DFT results

orthorhombic VWN2 in Imm2, niobium dopant on a vanadium site, on 1 of 8 sublattice sites by optB88-vdW -> density of states within about 0.4 eV of the Fermi level 0.499 states/eV per atom
hexagonal TaHfSe4 in P-6m2, iodine dopant on a selenium site (next to 3 Hf), on 1 of 16 sublattice sites by PBE+D3(BJ) -> density of states within about 0.4 eV of the Fermi level 0.536 states/eV per atom
In2AlAsSb2 in P3m1, Se substituting for Sb (next to 1 Al and 3 In), 1 in 8 by PET-OMat-S (machine-learned potential) -> substitution energy -0.78 eV
rhombohedral ordered In0.5Ga0.5P0.5As0.5 in R3m, (11-20) surface, film 8.3 angstroms in thickness by revPBE+D3(BJ) -> ionization energy 5.07 eV
AlCu in C2/m, (001) surface, 13.0 Å film by GGA-PBE -> mean distance to the nearest neighbour 2.495 Å, distance between the film's outermost nuclei 11.22 Å, shortest distance between two atoms 2.442 Å
monoclinic Sr2MgB2O6 in C2/m by MACE-MPA-0+D3(BJ) (machine-learned potential) -> volume 11.5 Å³ per atom; vs experiment: volume 11.35 Å³/atom (113 K, diffraction)
BiSb3Te3Se3, freestanding sheet by DFT-LDA -> ionization energy 5.30 eV
orthorhombic Ag2CuSb in Pmn21, (100) surface, film 9.2 angstroms in thickness by GGA-PBEsol -> mean distance to the nearest neighbour 2.703 Å, distance between the film's outermost nuclei 7.037 Å, shortest distance between two atoms 2.629 Å
rhombohedral ordered AlP0.5As0.5 in R3m by GGA-PBE -> electron effective mass 0.33 electron masses
trigonal Rb2ZrF6 in P-3m1 by PET-MAD-S 1.6 (machine-learned potential) -> highest zone-centre vibration of the computed cell 565.3 cm⁻¹
orthorhombic Ru2CoNi3Al6 in Cmmm by GGA-PBE -> lattice constant a 4.166 Å, lattice constant b 12.49 Å, lattice constant c 5.777 Å
orthorhombic SiSe2 in Ibam, neutral selenium-on-silicon antisite defect, calculated in a cell of 36 atoms by PBE+D3(BJ) -> theoretical widest gap near the Fermi level 1.340 eV, theoretical gap between filled and empty levels 1.340 eV; vs experiment: undoped SiSe2 (phase not stated): band gap 2.4 eV